DFT results

## InK₂NaP₂ (C2/c), neutral K-site vacancy, supercell size: 24 atoms, reference: pure elements
HSE06 hybrid DFT results
remark: doubtful: it includes the strain energy of another functional's geometry
defect formation energy: 2.1 eV

## ordered GaTe₀.₅Se₀.₅ (P6̄m2), neutral Ga-site vacancy (next to 1 Ga and 3 Se), supercell size: 32 atoms, reference: pure elements
r2SCAN+D4 results
remark: doubtful: it includes the strain energy of another functional's geometry
defect formation energy: 2.7 eV

## B₂F₈V (C2/m)
HSE06+D3(BJ) results
theoretical widest gap near the Fermi level: 5.124 eV
theoretical gap between filled and empty levels: 5.124 eV
largest spin moment on one atom: 2.466 μB

## Fe₅Pd₂Pt₅ (C2/m), (100) facet, t_film = 18.1 Å
DFT (PBEsol) results
net moment: 1.4 μB/atom

## TiPtSe4 (C2/m), sheet, 1 layer
optB88-vdW results
energy of formation: -0.7 eV/atom

## TaFe4In (F-43m)
MS-B86bl results
density of states within about 0.4 eV of the Fermi level: 0.645 states/eV per atom
spin polarisation near the Fermi level: -3.98 %
largest spin moment on one atom: 2.008 μB

## ordered Hf₀.₇₅Ti₀.₂₅As (P3m1), Nb-on-Ti substitution, 1 of 4 replaced
HSE12s results
density of states within about 0.4 eV of the Fermi level: 0.283 states/eV per atom

## Al₄GaIr (I4₁/amd)
OFR2 results
remark: doubtful: it includes the strain energy of another functional's geometry
energy of formation: -0.5 eV/atom

## Fe6ZrGe4 (R-3m), (0001) surface, 13.1 Å film
DFT (PBEsol) results
remark: not the ground state
surface energy: 1.7 J/m2

## ordered BaSe₀.₄S₀.₄Te₀.₂ (Cm)
PET-OMAD-S (machine-learned potential) results
volume: 35 Å³/atom

## C14 TiCr2 (P63/mmc), (10-10) surface, 12.5 Å film
r2SCAN+rVV10 results
surface energy: 3.4 J/m2

## 2H-cadmium iodide (P3̄m1), freestanding sheet, 3 ML
r2SCAN meta-GGA results
theoretical band gap: 2.8 eV
lab value: CdI2 (P-3m1): band gap = 3.48 eV (an indirect gap, at 77 K, by optical absorption, on a single crystal)

## InLu₂Ni₂, thin (100)-oriented layer, thickness ≈ 7 Å, Y substituted for the outermost Lu
PBEsol+DMFT results
largest lasting moment of a d shell in the paramagnet: 0.046 μB
largest instantaneous moment of a d shell: 1.006 μB
mass enhancement of the quasiparticles: 1.098

## GeSbTe3 (R3m)
DFT-LDA results
volume: 28 Å³/atom

## AgInSe₃Zn (Cm)
r2SCAN meta-GGA results
mean electron mass: 0.08 m_e

## Cu2HgSnTe4 (I-42m), Br substituting for Te, 1 in 16
r2SCAN meta-GGA results
lattice constant a: 6.212 Å
lattice constant c: 12.56 Å
mean distance from the doped site to its 4 nearest neighbours: 2.860 Å
change in volume per atom: -0.022 %